Calculated properties

1. Sr-Ni-Au-Cd compound SrNiAuCd (R3m, no. 160), +4.5% (11-20) biaxial strain: DFT (PBEsol) (remark: without LO-TO splitting) top zone-centre optical mode 205 cm-1
2. potassium barium oxide (K2BaO2) (P-3m1, no. 164): MACE-MPA-0 (machine-learned potential) (remark: without LO-TO splitting) top zone-centre optical mode 315 cm-1
3. Zn2CdHgS3Se (Amm2), +1.5% biaxial strain in the (100) plane: DFT (PBEsol) (remark: without LO-TO splitting) top zone-centre optical mode 291 cm-1
4. barium antimonide (BaSb) (C2/m, no. 12): DFT (PBEsol) (remark: without LO-TO splitting) top zone-centre optical mode 167 cm-1
5. SrInO6I (P312, no. 149): HSE06 hybrid DFT (remark: without LO-TO splitting) top zone-centre optical mode 727 cm-1
6. vacancy-ordered double perovskite Cs2TeCl6: DFT (PBEsol) (remark: without LO-TO splitting) top zone-centre optical mode 278 cm-1 [experiment: highest zone-centre phonon 289 cm⁻¹ (single crystal, Raman)]
7. titanium niobium germanide (Ti2NbGe3) (P-6m2, no. 187): MACE-MPA-0 (machine-learned potential) (remark: without LO-TO splitting) top zone-centre optical mode 212 cm-1
8. Nb2SnS3Se3 (P3m1, no. 156): r2SCAN+D3(BJ) (remark: without LO-TO splitting) top zone-centre optical mode 379 cm-1